OsTlOCl4 [C2/m], +2% biaxial strain in the (100) plane by HSE => calculated electronic band gap 0.00 eV
andalusite (Al₂SiO₅) by GGA-PBEsol => E_f -3.01 eV/atom [measured: formation enthalpy = -2592 kJ/mol (298 K, NIST-JANAF thermochemical tables)]
SrNiF₆ (strontium nickel fluoride) [R3̄m], biaxially strained by -3% in the (112̄0) plane by GGA-PBEsol => static εr 11.4
TiPtS₂Te₂ [P3m1], keeping the SnPtS₂Te₂ lattice by MVS => DOS within ~0.2 eV of EF 0.533 states/eV per atom
Sn₂TaSb₃O₁₂ [P1] by r²SCAN => average bond length from Ta to its 6 closest atoms 2.016 Å
Ti2InC [P63/mmc] by GGA-PBEsol => intrinsic resistivity at 300 K 11.5 μΩ·cm [measured: resistivity = 20 μΩ cm (300 K)]
BaSeCl [Immm] by r²SCAN => density 4.080 g/cm³, nearest-neighbor distance averaged over all atoms 2.892 Å, a-axis lattice constant 4.627 Å, b-axis length 5.828 Å, c lattice constant 15.20 Å, ⟨dNN⟩ (Cl site, 4-fold coordination) 3.150 Å
Mg₅CdTe₆ (magnesium cadmium telluride) [Pm] by MACE-MPA-0 (machine-learned potential) => E_f -0.83 eV/atom
A15 V₃Sb by r²SCAN+SOC => E_f -0.28 eV/atom
Pd-Ni-Ag-Sn compound PdNi₂AgSn₂ [Cmmm] by r²SCAN => a-axis lattice constant 5.476 Å, b-axis length 9.287 Å, c lattice constant 4.207 Å, density 8.835 g/cm³, nearest-neighbor distance averaged over all atoms 2.625 Å, average bond length from Ag to its 6 closest atoms 2.709 Å
AlB2-type MnB2 [P6/mmm], +3.38% shear strain between [0001] and [11-20] by HISS => magnetic moment 0.00 μB per atom [measured: unstrained MnB2 (AlB2 type, P6/mmm): saturation moment per atom = 0.0833 μB (bulk magnetic measurements)]
Ni-Au compound NiAu₇ [Fm3̄m] by EAM (force field) => lowest optical phonon frequency at Γ (imaginary shown as negative) 41.75 cm⁻¹